First-principles data

formula  space group  measured  theory  result
C19H15ClN4O  Cc  -  r²SCAN+rVV10  density of states effective mass for electrons 3.9 m_0; electron effective density of states (Nc) at room temperature 1.9e+20 cm⁻³; energy distance from the lowest conduction band to the next 0.01 eV; hole effective mass mh* 12 m_0; hole DOS effective mass 7.5 m_0; valence band effective density of states Nv at room temperature 5.1e+20 cm⁻³
Hf3Pt12Cu  P4/mmm  -  DFT-r2SCAN  density of states at the Fermi level 0.55 per eV per atom
C11H14Cl3NO3  P21  -  r²SCAN+rVV10 shifted to the HSE06 gap  direct-transition absorption onset at α = 1 × 10⁴ cm⁻¹ 5.49 eV; calculated offset of the absorption onset above the band gap 0.09 eV; direct-transition absorption onset at α = 10 × 10⁴ cm⁻¹ 6.01 eV; 589 nm absorption coefficient due to k-conserving transitions 0.00 per μm; η_max of an ideal 0.5 μm thick solar cell (direct transitions only) 0.0 %
SnNb5Se8  C2/m  -  DFT-r2SCAN  ε″ (interband, 3 eV) 10; ε″ (interband, 5 eV) 12
Rb2FeP2O6  C2/m  -  r²SCAN+U  calculated energy gap 3.4 eV
NiPt4Au  P4/mmm  -  DFT-r2SCAN  R(450 nm) 63 %; R(550 nm) 68 %; R(633 nm) 73 %; R(650 nm) 73 %
BaMgBr4  I41/a  -  r²SCAN+rVV10  electric field gradient (EFG) Vzz at barium nuclei -1.18 ×10²¹ V/m²; quadrupole asymmetry parameter for barium 0.00; magnitude of e²qQ/h at the Ba site 6.76 MHz; highest Ba NQR frequency 3.38 MHz; electric field gradient (EFG) Vzz at magnesium nuclei 0.61 ×10²¹ V/m²; quadrupole asymmetry parameter for magnesium 0.00
Rb4CaBr6  R-3c  -  r²SCAN+rVV10  density of states effective mass for electrons 0.38 m_0; electron effective density of states (Nc) at room temperature 5.8e+18 cm⁻³; energy distance from the lowest conduction band to the next 1.02 eV; hole effective mass mh* 13 m_0; hole DOS effective mass 18 m_0; valence band effective density of states Nv at room temperature 2e+21 cm⁻³
FeAs3O9  Cc  -  r²SCAN+U  calculated smallest direct gap 3.08 eV
NiRh2Ir  I4/mmm  -  DFT-r2SCAN  mean interband ε″ (800–2500 nm) 114
InSb2Se4Br  C2/m  band gap = 1.35 eV (UV-vis diffuse reflectance)  r²SCAN+SOC  r2SCAN+SOC band gap 1.23 eV
La3Cu3Bi4  I-43d  -  r²SCAN+rVV10  electric field gradient (EFG) Vzz at lanthanum nuclei 4.32 ×10²¹ V/m²; quadrupole asymmetry parameter for lanthanum 0.00; magnitude of e²qQ/h at the La site 21.5 MHz; highest La NQR frequency 4.62 MHz; electric field gradient (EFG) Vzz at copper nuclei -0.71 ×10²¹ V/m²; quadrupole asymmetry parameter for copper 0.00
Sr2Pt4BiSb3  P-4m2  -  DFT-r2SCAN  width of the hyperbolic region 0.00 eV; mean interband ε″ (800–2500 nm) 33
NaSr2InCl8  P2/m  -  DFT-r2SCAN  r2SCAN Eg w/o SOC 4.04 eV
Sc3CoAl  C2/m  -  DFT-r2SCAN  density of states at the Fermi level 0.74 per eV per atom
La5Sn3O  I4/mcm  -  DFT-r2SCAN  mean La Bader volume 26.1 Å³; mean Sn Bader volume 44.2 Å³; mean O Bader volume 14.6 Å³
Ta3V3C  Fd-3m  -  DFT-r2SCAN  mean Bader charge on tantalum atoms 0.71 e; mean Bader charge on vanadium atoms -0.01 e; mean Bader charge on carbon atoms -2.10 e
Ag5ZnGa2  Immm  -  DFT-r2SCAN  ΔHf 0.1 eV per atom
La2YMgTe5  Cmc21  -  r²SCAN+rVV10  V/N 32 Å³ per atom
LaRh2AsP  P4/nmm  -  DFT-r2SCAN  real part of the dielectric constant at a wavelength of 633 nm 0.66; imaginary part of the relative permittivity at 633 nm 15
Eu2IBr3  P63mc  -  r²SCAN+rVV10  V/N 37 Å³ per atom
SrNi2AsP  I4mm  -  DFT-r2SCAN  Drude plasma frequency 4.61 eV; Fermi velocity vF (rms) 4.84 ×10⁵ m/s; interconnect figure of merit ρλ 11.5 ×10⁻¹⁶ Ω m²; ħω_p,min 2.90 eV; largest intraband plasma frequency 5.27 eV; ρλ product along the best axis 8.92 ×10⁻¹⁶ Ω m²
NaBi3O4I2  Amm2  -  DFT-r2SCAN  me* 0.58 m_0
Sc4RhCu2Zn  R-3m  -  DFT-r2SCAN  density of states at the Fermi level 0.61 per eV per atom